Within PBEsol, NbNi$_3$ (space group Pmmn) (-1% biaxial strain in the (001) plane) is found to have a density of states within about 0.2 eV of the Fermi level of 0.660 states/eV per atom. Within MACE-MPA-0 (machine-learned potential), LiZnH$_2$ (space group P4/mmm) is found to have a volume of 10 Å³ per atom. TiO2 (space group P42/nmc) (at 6 GPa) was studied in Buckingham (force field), where its volume equals 9 Å³ per atom. When TiO2 (P42/mnm) at ambient pressure is measured, the volume is 10.40 Å³/atom (diffraction). Hf3V3C4 (space group P3m1) was studied in r²SCAN+rVV10, where its density of states within about 0.2 eV of the Fermi level equals 0.354 states/eV per atom. KLaHf$_2$Se$_6$ (space group P4/mmm) was studied in MACE-MPA-0 (machine-learned potential), where its elastic constant C44 equals 15.16 GPa, its Poisson's ratio (Hill average) equals 0.321, its longitudinal speed of sound in a polycrystal equals 3.874 km/s, its transverse speed of sound in a polycrystal equals 1.990 km/s and its elastic Debye temperature equals 218.5 K. PtPdSi (space group I$\bar{4}$m2) was studied in PET-OMat-S (machine-learned potential) (remark: doubtful), where its bulk modulus equals 172 GPa. NiMoP$_2$ (space group P6$_3$/mmc) (-1.2% uniaxial strain along [0001]) was studied in MACE-MPA-0 (machine-learned potential), where its lowest optical phonon at the zone centre (negative if imaginary) equals 96.24 cm⁻¹. Within PBEsol, Sn$_2$GeSiO$_8$ (space group C2) (+1.5% biaxial strain in the (100) plane, other dimensions held) (remark: doubtful) is found to have a hole mass (harmonic mean over directions) of 4.629 m_e.